DFT results

r²SCAN predicts that HfW2CN2 (P3m1) (at 6 GPa) has a DOS near EF (about ±0.2 eV) of 0.403 states/eV per atom.

PBEsol predicts that Al5CuW2 (P4/mmm, no. 123) (-0.8% uniaxial strain along [100]) has a DOS near EF (about ±0.2 eV) of 0.121 states/eV per atom, a ΔE vs. the undeformed cell of 0.460 meV/atom and an applied uniaxial stress (σ > 0 for tension) of -1.342 GPa.

PBE predicts that C54 TiGe2 (Fddd) (+1.8% shear strain between [010] and [001]) has a DOS near EF (about ±0.2 eV) of 0.357 states/eV per atom.

PBEsol gives AgLi2Sn (F-43m, no. 216) (at 20 GPa) a DOS near EF (about ±0.2 eV) of 0.210 states/eV per atom, an average Fermi velocity of 11.53 10⁵ m/s, a direction-averaged ωp of 7.398 eV and a product of resistivity and electron mean free path, averaged over directions of 10.58 10⁻¹⁶ Ω m².

r²SCAN predicts that cubic Laves phase Co2Sc has a DOS near EF (about ±0.2 eV) of 0.968 states/eV per atom, a spin polarization near EF of -59.05 % and a largest local spin magnetic moment μ_spin of 1.526 Bohr magnetons.

TPSS gives NbN (P63mc) a DOS near EF (about ±0.2 eV) of 0.275 states/eV per atom and an average Fermi velocity of 3.210 10⁵ m/s.

PBEsol gives Si4Ti2VZr (Pmmm, no. 47) (+3% shear strain between [100] and [010]) a DOS near EF (about ±0.2 eV) of 0.572 states/eV per atom, a ΔE vs. the undeformed cell of 3.220 meV/atom and a shear component of the stress tensor of 2.342 GPa.

PBEsol predicts that AlCd2 (I4/mmm, no. 139) has a DOS near EF (about ±0.2 eV) of 0.310 states/eV per atom and an average Fermi velocity of 12.27 10⁵ m/s.

SCAN predicts that MgP2Ru (R3m, no. 160) has a DOS near EF (about ±0.2 eV) of 0.840 states/eV per atom and an average Fermi velocity of 3.411 10⁵ m/s.

PW91 gives hafnium nitride (HfN) (Fm-3m, no. 225) (on the lattice of InN) a DOS near EF (about ±0.2 eV) of 0.356 states/eV per atom, an average Fermi velocity of 9.618 10⁵ m/s, a polycrystalline shear modulus in the Voigt-Reuss-Hill approximation of 108.1 GPa, a VRH-averaged elastic modulus E of 265.5 GPa, a second-order elastic constant C11 of 333.0 GPa and a second-order elastic constant C12 of 77.74 GPa. In the lab, unstrained HfN (Fm-3m) shows a C12 of 119 GPa (295 K, neutron scattering). In the lab, unstrained HfN (fcc, Fm-3m) shows a Young's modulus of 530 GPa. In the lab, unstrained HfN (rock salt, Fm-3m) shows a shear modulus of 174 GPa and a C11 of 679 GPa.

PW91 predicts that Mo2N5Nb3 (C2/m, no. 12) has a DOS near EF (about ±0.2 eV) of 0.495 states/eV per atom.

r²SCAN predicts that CNNb2 (R-3m, no. 166) (+1.6% uniaxial strain along [0001]) has a DOS near EF (about ±0.2 eV) of 0.283 states/eV per atom, an average Fermi velocity of 7.742 10⁵ m/s, a ΔE vs. the undeformed cell of 3.818 meV/atom and an applied uniaxial stress (σ > 0 for tension) of 6.748 GPa.